DFT results

We ran MACE-MPA-0 (machine-learned potential) on tetragonal barium strontium hafnium oxide BaSrHf2O6 [I-42m] and found that its volume is 14.4 Å³/atom.

We ran GGA-PBEsol on MgCu2-type SrAl2 [Fd-3m] and found that its density is 3.408 g/cm³, its mean distance to the nearest neighbour is 3.067 Å, its lattice constant a is 8.203 Å and its mean distance from the Sr site to its 16 nearest neighbours is 3.438 Å. In the lab, SrAl2 (Fd-3m) shows a = 8.325 Å. In the lab, SrAl2 (orthorhombic, Imma) shows a density of 3.12 g/cm³.

We ran rev-vdW-DF2 on Tl2SnTe3 [C2/m] (+2.4% biaxial strain in the (001) plane) and found that its lattice constant a is 24.95 Å, its lattice constant b is 4.468 Å, its lattice constant c is 7.897 Å, its density is 6.881 g/cm³, its mean distance to the nearest neighbour is 3.004 Å and its shortest distance from Te to its first shell of neighbours is 2.764 Å. Experiment gives unstrained Tl2SnTe3 (orthorhombic, Pnma) a density of 7.53 g/cm³ (directly measured).

We ran PET-MAD-S 1.6 (machine-learned potential) on trigonal gallium aluminum arsenide GaAl3As4 [P-3m1] (-1.2% biaxial strain in the (11-20) plane) and found that its energy relative to the unstrained cell is 2.020 meV/atom and its mean in-plane stress, positive in tension is -1.574 GPa.